compound	space group	case	theory	remark	result	measured
B2 TiCu	-	initial symmetry P4/mmm	DFT-PBE	-	volume 14.7 Å³/atom	TiCu (P4/mmm): volume 14.08 Å³/atom (diffraction)
Ta2O5	Pmmn	-	MACE-MPA-0 (machine-learned potential)	doubtful	energy relative to the I4/mmm structure -124.2 meV/atom	-
L12 Au3Ag	Pm-3m	-	DFT-PBEsol	-	Poisson's ratio (Hill average) 0.409; longitudinal speed of sound in a polycrystal 3.436 km/s; transverse speed of sound in a polycrystal 1.345 km/s; elastic Debye temperature 176.2 K	-
FeCoW2O8	P2	+1% equibiaxial strain in (001)	MACE-MPA-0 (machine-learned potential)	-	energy relative to the unstrained cell 1.433 meV/atom; mean in-plane stress, positive in tension 1.918 GPa	-
Rb2BrI	P4/mmm	same cell size and shape as Cs2BrI	GW (G0W0@LDA)	-	calculated band gap 5.94 eV	-
CuAlAsI	R3m	-	PBE+D3	-	density of states within about 0.2 eV of the Fermi level 0.382 states/eV per atom; mean Fermi velocity 6.513 10⁵ m/s	-
Zn3BiPAs2	P-6m2	-	MACE-MPA-0 (machine-learned potential)	-	elastic constant C11 67.95 GPa; elastic constant C12 52.32 GPa; elastic constant C13 11.35 GPa; elastic constant C33 96.15 GPa; elastic constant C44 -6.99 GPa	-
ScInN2	P4/mmm	+3.6% uniaxial strain along [110], other dimensions held	DFT-r2SCAN	-	lowest optical phonon at the zone centre (negative if imaginary) 74.31 cm⁻¹	-
PdNiGe2	Pmn2_1	uniaxial strain ε = +4.5% along [001]	DFT-r2SCAN	-	density of states within about 0.2 eV of the Fermi level 0.288 states/eV per atom	-
CdSnO3	Cm	+2% equibiaxial strain in (100)	MACE-MPA-0 (machine-learned potential)	-	volume 13.5 Å³/atom	-
PbSi2C2Sn	Imm2	-	PET-OMAD-S (machine-learned potential)	-	formation energy 0.31 eV/atom	-
InSbTe3	-	nanosheet, same cell size and shape as BiSbTe3	DFT-PBEsol	-	work function 5.21 eV	-
InGaS2	-	sheet	DFT-PBEsol	doubtful	electron affinity 4.52 eV	-
HAlO2	Cmc21	-0.8% biaxial strain in the (010) plane	PBE+D3(BJ)	without LO-TO splitting	highest zone-center phonon frequency 3078 cm-1	unstrained HAlO2 (boehmite, orthorhombic, Cmc21): highest zone-centre phonon 3290 cm⁻¹ (powder, 300 K, FTIR)
epsilon-Cu3Sn	Pmmn	-	DFT-PBEsol	-	lattice constant a 4.268 Å; lattice constant b 5.443 Å; lattice constant c 4.783 Å; density 9.247 g/cm³; mean distance to the nearest neighbour 2.607 Å; shortest distance from Sn to its first shell of neighbours 2.693 Å	a = 4.32, b = 5.49, c = 4.74 Å (diffraction, on the paper's own axes), density 8.9 g/cm³ (orthorhombic Cu3Ti type)
Ti4C3	R-3m	-1.5% equibiaxial strain in (10-10)	DFT-PBEsol	-	volume 12.2 Å³/atom	-